Simulation summary

Task: estimate the r2SCAN+rVV10 result for monoclinic CeNdBr5 (P2_1/m).
Answer: total magnetic moment without the Nd 4f contribution 2 μB per formula unit and magnetization excluding the Nd 4f moments 0.11 T

Q: What does DFT-r2SCAN give for orthorhombic Ag2ZnGa2 (Cmc2_1)?
A: The ε″ (interband, 0.5 eV) is 105, the ε″ (interband, 0.75 eV) is 76, the ε″ (interband, 1 eV) is 56, the ε″ (interband, 1.25 eV) is 44, the ε″ (interband, 1.5 eV) is 34 and the ε″ (interband, 2 eV) is 23.

Q: What does DFT-r2SCAN give for monoclinic BiSc6S3 (P2_1/m)?
A: The principal EFG component Vzz at the Bi site is 32.8 ×10²¹ V/m², the quadrupole asymmetry parameter for bismuth is 0.66, the magnitude of the Bi quadrupole coupling constant is 334 MHz and the maximum bismuth nuclear quadrupole resonance (NQR) frequency is 53.7 MHz.

Q: What does r2SCAN+U give for U2Am3O10 (C2/m)?
A: The Am 5f orbital occupancy per atom is 6.1, the americium 5f band centre (filled states only, Fermi level at zero) is -0.97 eV, the O 2p orbital occupancy per atom is 4.6 and the oxygen 2p band centre (filled states only, Fermi level at zero) is -3.95 eV.

Task: estimate the DFT-r2SCAN result for monoclinic Y5Se2S5 (C2/m).
Answer: stiffness coefficient c44 23.2 GPa, stiffness coefficient c55 36.4 GPa, stiffness coefficient c66 51.3 GPa, stiffness coefficient c15 -4.6 GPa, stiffness coefficient c25 -2.8 GPa and stiffness coefficient c35 7.3 GPa

Task: estimate the r2SCAN+U result for CoNb2O6 (C2/m).
Answer: average Bader volume of Co 10.3 Å3, average Bader volume of Nb 9.5 Å3 and average Bader volume of O 13.6 Å3

Q: What does DFT-r2SCAN give for orthorhombic SrLaIn (Pnma)?
A: The ε″ (interband, 0.5 eV) is 27, the ε″ (interband, 0.75 eV) is 27, the ε″ (interband, 1 eV) is 27, the ε″ (interband, 1.25 eV) is 34, the ε″ (interband, 1.5 eV) is 29 and the ε″ (interband, 2 eV) is 19.

Task: estimate the r2SCAN+rVV10 result for triclinic C14H6Br4F4I2N6 (P-1).
Answer: energy above the convex hull 291 meV per atom, cohesion energy 4.69 eV/atom, mass per unit volume 2.86 g/cm³ and ΔEf with SOC -0.155 eV/atom

Q: What does DFT-r2SCAN give for monoclinic K3Ho2ScO6 (C2/m)?
A: The CBM effective mass is 0.74 m_e.

Task: estimate the r2SCAN+rVV10 result for tetragonal InGa2Te4 (I-42m).
Answer: cell volume per atom 32.8 Å³ per atom

Task: estimate the DFT-r2SCAN result for hexagonal Ti6In2Ge (P-62m).
Answer: density of states at the Fermi level 0.69 per eV per atom

Task: estimate the DFT-r2SCAN result for Ti3AuC (Pm-3m).
Answer: unscreened intraband plasma energy 2.86 eV, lowest plasmon energy ħω_pl 11.01 eV, solar absorptivity of the opaque material 49 %, visible transmittance T_vis at a film thickness of 10 nm 18 % and avg. Im ε_inter for λ from 800 to 2500 nm 18

Task: estimate the DFT-r2SCAN result for ZnGa8Al2 (C2/m).
Answer: average Bader volume of Zn 15.5 Å3, average Bader volume of Ga 19.1 Å3 and average Bader volume of Al 13.2 Å3

Q: What does r2SCAN+rVV10 give for tetragonal Y5CTe4 (I4)?
A: The calculated bandgap energy is 0.00 eV.

Q: What does DFT-r2SCAN give for cubic TiMoFe4 (F-43m)?
A: The Ti 3d orbital occupancy per atom is 2.8, the titanium 3d band centre (filled states only, Fermi level at zero) is -1.74 eV, the Mo 4d orbital occupancy per atom is 5.5, the molybdenum 4d band centre (filled states only, Fermi level at zero) is -2.05 eV, the Fe 3d orbital occupancy per atom is 6.7 and the iron 3d band centre (filled states only, Fermi level at zero) is -2.58 eV.

Task: estimate the r2SCAN+rVV10 result for orthorhombic BaMg2Sb2 (Pnma).
Answer: principal EFG component Vzz at the Ba site -5.19 ×10²¹ V/m², quadrupole asymmetry parameter for barium 0.92, magnitude of the Ba quadrupole coupling constant 29.6 MHz and maximum barium nuclear quadrupole resonance (NQR) frequency 16.8 MHz

Task: estimate the DFT-r2SCAN result for rhombohedral ScNb3(PO4)6 (R3).
Answer: average Bader volume of Sc 8.2 Å3, average Bader volume of Nb 8.8 Å3, average Bader volume of P 2.8 Å3 and average Bader volume of O 16.6 Å3

Q: What does r2SCAN+rVV10 give for monoclinic C10H18O4S2 (P2_1/c)?
A: The CBM effective mass is 23.00 m_e.

Q: What does DFT-r2SCAN give for Sc2MgAu3 (P-3m1)?
A: The Drude plasma energy ħΩ_p is 4.67 eV, the Fermi velocity vF (rms) is 5.59 ×10⁵ m/s, the λ × ρ0 is 13.4 ×10⁻¹⁶ Ω m², the minimum plasma frequency is 4.35 eV, the largest principal plasma frequency is 4.82 eV and the resistivity × MFP along the best axis is 12.7 ×10⁻¹⁶ Ω m².

Measurements on FeNb2O6 (Pbcn) find a volume of 11.47 Å³/atom (diffraction).
Q: What does r2SCAN+U give for tetragonal FeNb2O6 (P4_2/mnm)?
A: The cell volume per atom is 11.6 Å³ per atom.

Q: What does r2SCAN+rVV10 give for AsOF (Cc)?
A: The me* at 10° from a is 0.50 m_e, the electron effective mass along b is 1.1 m_e and the me* (10° from c*) is 3.1 m_e.

Q: What does DFT-r2SCAN give for monoclinic LiAsO3 (C2/c)?
A: The ratio of bulk modulus to shear modulus is 1.58, the compressional wave velocity is 5.11 km s⁻¹, the S-wave velocity VS is 3.00 km s⁻¹, the average acoustic velocity is 3.32 km s⁻¹, the TD is 437 K and the lower limit of lattice thermal conductivity is 1.2 W/(m K).

Q: What does r2SCAN shifted to the HSE06 gap give for monoclinic LiScAs2O7 (C2)?
A: The direct absorption onset at α = 1 μm⁻¹ is 6.05 eV, the calculated absorption onset relative to the band gap is 0.15 eV, the direct absorption onset at α = 10 μm⁻¹ is 6.72 eV, the coefficient of direct absorption for 589 nm light is 0.00 per μm and the ideal PCE at 0.5 μm absorber thickness (direct transitions only) is 0.0 %.

Task: estimate the r2SCAN+U result for trigonal Cs2LiPuBr6 (P-3m1).
Answer: magnetic moment on the plutonium atom 4.79 μB

Task: estimate the r2SCAN+U result for tetragonal BiFe(AsO4)2 (I-4m2).
Answer: formation energy per atom -1.40 eV/atom

Q: What does r2SCAN+rVV10 give for rhombohedral Sr3Y3ScTe8 (R-3m)?
A: The tellurium 5p band centre (filled states only, Fermi level at zero) is -3.78 eV.

Task: estimate the r2SCAN + SOC result for Cs2MgHF3 (Immm).
Answer: spin splitting of the valence band 0.00 meV, spin-splitting parameter α of the valence band 0.00 eV Å, CB spin splitting 0.00 meV and linear spin-splitting coefficient of the conduction band 0.00 eV Å

Task: estimate the DFT-r2SCAN result for YPd4CuZn2 (R-3m).
Answer: unscreened intraband plasma energy 4.98 eV, lowest of the three principal unscreened plasma energies 3.82 eV, lowest plasmon energy ħω_pl 11.15 eV, LSPR quality factor −ε′/ε″ (λ = 633 nm) 0.47, solar absorptivity of the opaque material 35 % and visible transmittance T_vis at a film thickness of 10 nm 31 %

Task: estimate the DFT-r2SCAN result for AgZn3InS5 (P1).
Answer: stiffness coefficient c24 0.0 GPa, stiffness coefficient c25 0.1 GPa, stiffness coefficient c26 0.1 GPa, stiffness coefficient c34 -0.1 GPa, stiffness coefficient c35 -0.1 GPa and stiffness coefficient c36 0.2 GPa

Q: What does DFT-r2SCAN give for orthorhombic Sr3Pd2Sn7 (Cmmm)?
A: The average QTAIM charge of Sr is 1.37 e, the average QTAIM charge of Pd is -0.95 e and the average QTAIM charge of Sn is -0.32 e.

Q: What does DFT-r2SCAN give for the 193Ir Mössbauer spectrum of Mn3RuIr12 (P4/mmm)?
A: The mean IS (vs. metallic Ir) is 0.43 mm/s.

Q: What does DFT-r2SCAN give for orthorhombic CaGe3S4 (Cmcm)?
A: The electron effective mass along c is 0.099 m_e, the electron effective mass along b is 0.84 m_e and the electron effective mass along a is 1.7 m_e.